crystal; space group; system; experimental value; theory; volume [Å³/atom]
Ta2V3Ge; R-3m; -; -; HSE; 15
InGaB3As5; Cm; -; -; r²SCAN; 18
HfV2Rh9; P-3m1; under biaxial strain of +1.6% in the (0001) plane; -; HSE; 14
Li2HgSiS2Se2; Fmm2; -; -; PET-MAD-S 1.6+D3(BJ) (machine-learned potential); 22
Mo3Cu; Cmmm; -; -; GGA-PBEsol; 14
BaSnTe2; R-3m; -; -; PET-MAD-S 1.6 (machine-learned potential); 38
Tl2GeS; I-42d; -; -; r²SCAN; 30
Heusler MgNi2In; -; -; -; LDA; 14
Ca2SbBr; P4/mmm; -; -; r²SCAN; 31
BiSbTe2I2; Pm; -; -; LDA; 35
ordered AuAl0.5Ga0.5S2; I-4; -; -; PET-OMat-S (machine-learned potential); 22
TaPd2; Immm; -; volume 15.36 Å³/atom (diffraction); HSE; 16